Computed values

[PET-OMat-S (machine-learned potential)] Mg₂Pb [No. 225], +0.75% biaxial strain in the (001) plane (remark: without LO-TO splitting): top zone-centre optical mode = 196 cm-1
[DFT (PBE)] SmFe₂SiC [No. 63]: a = 3.841 Å, cell length b = 10.46 Å, lattice parameter c = 6.794 Å
[PET-OMat-S (machine-learned potential)] SnS2 [Fm-3m]: cell volume per atom = 23.1 Å³/atom
[DFT (PBE)] ferroelectric LiNbO₃ [No. 161], -0.75% biaxial strain in the (0001) plane (remark: doubtful): electron effective mass = 1.14 m_0
[DFT (PBEsol)] Cr5Se8 [P-3m1], at 2 GPa: net magnetic moment μ = 1.01 μB per atom
[PBE+D3] CaGaSnH [No. 156]: lowest zone-center optical phonon frequency (negative if imaginary) = 123.3 cm-1
[MACE-MPA-0 (machine-learned potential)] BAlAsSb [No. 25] (remark: doubtful: it relaxed to a cell whose proportions differ from the given one's by over 8%): modulus of rigidity (Hill average) = 28.72 GPa, Hill Young's modulus E_H = 76.86 GPa
[DFT (PBE)] Cu₂In [No. 194], on the lattice of Au2In: density of states within about 0.2 eV of the Fermi energy = 0.320 states/eV per atom
[PET-MAD-S 1.6 (machine-learned potential)] Cs₂Tl₂Br₃F₃ [No. 160]: formation enthalpy = -1.92 eV atom⁻¹
[rVV10] thortveitite-type Mg₂As₂O₇ [No. 12]: m_h* (harmonic average over directions) = 1.345 m_0
[PET-OMAD-S+D3(BJ) (machine-learned potential)] CuAlSi₂N₄ [No. 82]: single-crystal elastic constant C44 = 144.9 GPa, VRH Poisson's ratio = 0.292, longitudinal sound velocity v_l (polycrystalline) = 9.407 km s⁻¹, transverse sound velocity v_t of the polycrystalline aggregate = 5.099 km s⁻¹, Debye temperature from elastic wave velocities = 795.7 K
[PET-MAD-S 1.6 (machine-learned potential)] B1 RbCl: cell volume per atom = 36.2 Å³/atom [measured: volume 35.63 Å³/atom (diffraction)]
[DFT (PBEsol)] CuCrS2 [R3m], +1% biaxial strain in the (0001) plane: a = 3.497 Å, lattice parameter c = 18.00 Å, calculated density = 4.695 g cm⁻³, average nearest-neighbor distance = 2.264 Å, minimum distance from S to its nearest neighbors = 2.180 Å, first-shell S bond distance (max.) = 2.471 Å [measured: unstrained CuCrS2 (rhombohedral, R3m): a = 3.483, c = 18.72 Å]
[PET-OMat-S (machine-learned potential)] Na₆GeTe [No. 187]: bulk modulus = 16 GPa
[PET-OMAD-S (machine-learned potential)] W₄Mo₂Ir₃Ag₃ [No. 6], -3% biaxial strain in the (001) plane: total energy per atom referenced to zero strain = 37.86 meV atom⁻¹, average in-plane stress (σ_xx + σ_yy)/2 (tensile > 0) = -12.65 GPa
[PET-OMat-S (machine-learned potential)] Sn₃Ge₁₃ [No. 156]: formation enthalpy = 0.04 eV atom⁻¹
[DFT (PBE)] hexagonal CdS: a = 4.200 Å, lattice parameter c = 6.827 Å, calculated density = 4.602 g cm⁻³, average nearest-neighbor distance = 2.566 Å, minimum distance from Cd to its nearest neighbors = 2.566 Å, first-shell Cd bond distance (max.) = 2.574 Å [measured: a = 4.136, c = 6.714 Å (hexagonal, 300 K), density 4.87 g/cm³]
[optB88-vdW] rock-salt CaS [Fm-3m], +1.5% biaxial strain in the (001) plane: m_h* (harmonic average over directions) = 0.511 m_0, total energy per atom referenced to zero strain = 4.372 meV atom⁻¹, average in-plane stress (σ_xx + σ_yy)/2 (tensile > 0) = 2.093 GPa
[DFT (PBE)] ZrSiC₂ [No. 156] (remark: doubtful): electron effective mass = 0.96 m_0
[PET-OMAD-S (machine-learned potential)] GaAl5N5P [P3m1]: single-crystal elastic constant C44 = 82.60 GPa, VRH Poisson's ratio = 0.278, empirically estimated Vickers hardness = 12.80 GPa, longitudinal sound velocity v_l (polycrystalline) = 8.754 km s⁻¹, transverse sound velocity v_t of the polycrystalline aggregate = 4.857 km s⁻¹, Debye temperature from elastic wave velocities = 708.1 K
[DFT (PBE)] KTi₂TaO₆ [No. 99] (remark: not the ground state): density of states within about 0.2 eV of the Fermi energy = 0.273 states/eV per atom, spin polarisation in the vicinity of the Fermi level = 69.29 %
[DFT (PBEsol)] iron pyrite (FeS₂): computed minimum vertical band gap = 0.359 eV
[revPBE] monoclinic AlNbO₄, +1.2% uniaxial strain along [100]: cell volume per atom = 12.3 Å³/atom
[r2SCAN meta-GGA] AgTe₂Se [No. 139], -1.5% uniaxial strain along [001] (remark: doubtful): density of states within about 0.2 eV of the Fermi energy = 0.504 states/eV per atom, total energy per atom referenced to zero strain = 1.486 meV atom⁻¹
[r2SCAN meta-GGA] matlockite (PbFCl) [No. 129]: electron effective mass = 0.44 m_0
[PET-OMat-S (machine-learned potential)] PbGeTi₂O₆ [No. 107], -2% biaxial strain in the (001) plane: cell volume per atom = 13.9 Å³/atom
[PET-OMAD-S (machine-learned potential)] ZnSe [No. 181]: cell volume per atom = 20.2 Å³/atom [measured: ZnSe (F-43m): volume 22.55 Å³/atom (diffraction)]
[r²SCAN+SOC] Ti [No. 229]: computed bandgap = 0.00 eV [measured: band gap 0 eV (β (bcc), metallic, no gap)]
[DFT (PBEsol)] Sr2Hg4TlIn [R-3m]: a = 5.283 Å, lattice parameter c = 25.95 Å, calculated density = 10.30 g cm⁻³, average nearest-neighbor distance = 3.215 Å, minimum distance from Hg to its nearest neighbors = 3.204 Å, first-shell Hg bond distance (max.) = 3.737 Å
[PET-OMAD-S+D3(BJ) (machine-learned potential)] SnBr4 [P21/c], at 6 GPa: cell volume per atom = 25.4 Å³/atom [measured: SnBr4 (P21/c) at ambient pressure: volume 38.96 Å³/atom (diffraction)]
[DFT-LDA] TiMoSeS [No. 156]: cell volume per atom = 14.9 Å³/atom
[rev-vdW-DF2] Mn₂PBr [No. 160], at 6 GPa: a = 3.360 Å, lattice parameter c = 20.88 Å, calculated density = 5.387 g cm⁻³, average nearest-neighbor distance = 2.336 Å, minimum distance from P to its nearest neighbors = 2.173 Å, first-shell P bond distance (max.) = 2.173 Å